DFT results

[vdW-DF-cx] La2Ag3Ni (Pmm2): mean atomic volume = 22.5 A^3/atom
[GAM] Mg2Ni2Si3 (C2/m): mean atomic volume = 13.2 A^3/atom
[SevenNet-l3i5 (machine-learned potential)] Cs2TeO2F4 (I4/mmm): mean atomic volume = 23.0 A^3/atom
[PBEsol] Cr8Co (I4/mmm), -1.2% uniaxial strain along [100]: mean atomic volume = 11.0 A^3/atom
[PET-MAD-S 1.6 (machine-learned potential)] Pb5Sn2S7 (Immm): mean atomic volume = 26.2 A^3/atom
[PBEsol] Y7In2Se3 (C2/m), +1.5% biaxial strain in the (001) plane: mean atomic volume = 26.5 A^3/atom
[PET-OMAD-S+D3(BJ) (machine-learned potential)] C9H11ClN2O (P-1): mean atomic volume = 9.5 A^3/atom [measured: volume = 10.41 Å³/atom (293 K, diffraction)]
[r2SCAN] Zr12AlGaO2 (R-3), +0.5% biaxial strain in the (0001) plane: mean atomic volume = 19.9 A^3/atom
[MACE-MPA-0 (machine-learned potential)] CsPbInBr5Cl (P1): mean atomic volume = 44.0 A^3/atom
[r2SCAN+D3(BJ)] CClF3 (Cmc21), at 4 GPa: mean atomic volume = 12.7 A^3/atom
[r2SCAN] TiFeCo4 (F-43m) (remark: doubtful): mean atomic volume = 12.0 A^3/atom
[PBEsol] RbPbBr3 (R-3c): mean atomic volume = 38.2 A^3/atom
[HISS] Ba3Ag2P4 (C2/m): mean atomic volume = 25.0 A^3/atom
[GFN1-xTB (tight binding)] ZrSeS (P-4m2): mean atomic volume = 25.4 A^3/atom
[r2SCAN] In4GaAsSb4 (Imm2): mean atomic volume = 32.6 A^3/atom
[r2SCAN] scheelite ScVO4: mean atomic volume = 10.5 A^3/atom [measured: ScVO4 (I41/amd): volume = 11.79 Å³/atom (296 K, diffraction)]